First-principles data

| crystal | symmetry | case | functional | remark | result | experimental value |
|---|---|---|---|---|---|---|
| LaFeSi | P4/nmm | (101) surface, 10.5 Å film | PW91 | doubtful | work function φ 3.57 eV | LaFeSi (P4/nmm): work function 3.2 eV (powder) |
| C15 SrIr2 | - | ruthenium incorporated on the iridium sublattice, 1 out of 16 | GGA-PBEsol | - | unit cell dimension a 7.655 Å; average distance from the impurity site to the 6 nearest atoms 2.684 Å; volumetric strain based on volume per atom 0.298 % | - |
| In3P2Sb | I-4m2 | - | HSE06+D3(BJ) | - | calculated direct band gap 0.768 eV | - |
| rhombohedral mercury zinc telluride HgZnTe2 (11-20) surface | R3m | 11.1 Å thick | GGA-PBEsol | - | calculated direct band gap 0.893 eV | - |
| hexagonal hafnium titanium boride HfTiB4 | P6/mmm | neutral boron vacancy, 24 atoms/cell | r²SCAN | - | DOS near EF (about ±0.4 eV) 0.235 states/eV per atom | - |
| trigonal Sr2PH | P3m1 | calcium incorporated on the strontium sublattice (6-fold site), 1 out of 18 | GGA-PBEsol | - | substitution energy 0.16 eV | - |
| PbSe | Cmcm | sheet, 3 layers | r²SCAN | - | calculated direct band gap 1.338 eV | bulk PbSe (rocksalt, Fm-3m): smallest direct gap 0.29 eV (300 K, direct) |
| cubic manganese aluminum carbide Mn3AlC | Pm-3m | - | DFT-LDA | - | DOS near EF (about ±0.4 eV) 1.049 states/eV per atom; spin polarization near the Fermi level -30.50 %; largest local spin magnetic moment μ_spin 1.563 μB | ordered moment 1.25 μB (perovskite type, for Mn) |
| monoclinic molybdenum rhenium sulfide MoReS4 | C2/m | two-dimensional structure, 1-layer slab | r²SCAN+D3(BJ) | - | average nearest-neighbour interatomic distance 2.384 Å; height difference Δz between the highest and lowest atoms 3.233 Å; unit cell dimension a 3.140 Å; lattice parameter b 5.542 Å | - |
| orthorhombic tungsten molybdenum nitride WMoN2 | Pmm2 | bismuth incorporated on the tungsten sublattice, 1 out of 8 | PET-OMAD-S (machine-learned potential) | - | substitution energy 4.03 eV | - |
| orthorhombic Co-Ni-Cu compound CoNi2Cu (110) surface | Pmm2 | 6.0 Å thick | GGA-PBEsol | - | net spin moment 0.73 μB/atom | - |
| Y-In compound YIn3 | - | slab cut parallel to the (111) plane, with a thickness of about 11 Å | r²SCAN | doubtful | DOS near EF (about ±0.2 eV) 0.464 states/eV per atom | - |
| tetragonal Zn8SeS3Te4 | I-4m2 | - | Stillinger-Weber (force field) | - | aggregate shear-wave velocity VS 2.558 km s⁻¹; Debye temperature derived from elastic moduli 293.7 K | - |
| Ta6GeSi | Pm-3 | - | r²SCAN | - | DOS near EF (about ±0.4 eV) 0.887 states/eV per atom | - |
| chalcopyrite ZnSiP2 (110) surface | - | 3.8 Å thick | r²SCAN | - | surface energy 0.79 J m-2 | - |
| tetragonal Cs2AgInBr2Cl4 | I4/mmm | - | RPBE | - | V/N 33.8 Å³ per atom | - |
| cubic barium strontium telluride BaSr3Te4 | Pm-3m | - | GGA-PBE | doubtful: it includes the strain energy of another functional's geometry | ΔE_mix vs. Fm-3m BaTe and Fm-3m SrTe 21.79 meV atom⁻¹ | - |
| Sc4InN5 | C2/m | - | GGA-PBEsol | - | average electron effective mass 0.40 m_e | - |
| rutile-type IrO2 | - | - | GGA-PBE | doubtful | ΔEf -0.80 eV atom⁻¹ | formation enthalpy -240.2 kJ/mol |
| Ru | Fm-3m | (111) surface, 8.8 Å film | r²SCAN | - | work function φ 4.92 eV | Ru (hexagonal close packed, P63/mmc): work function 4.71 eV |
| AlIn4Ga3N8 | P-4 | - | GGA-PBE | - | hole effective mass (harmonic mean over directions) 0.177 m_e; ΔE_mix vs. P-4 In5Ga3N8 and P-4 Al5Ga3N8 19.78 meV atom⁻¹ | - |
| cubic Fe2GeO4 | Fd-3m | - | GGA-PBEsol | - | net spin moment 1.14 μB/atom | - |
| orthorhombic tungsten molybdenum silicide W2MoSi6 (001) surface | C222 | 19.8 Å thick | r²SCAN | - | surface energy 2.10 J m-2 | - |
| tetragonal titanium molybdenum nitride TiMoN (110) surface | I41md | 5.9 Å thick | GGA-PBEsol | - | surface energy 2.95 J m-2 | - |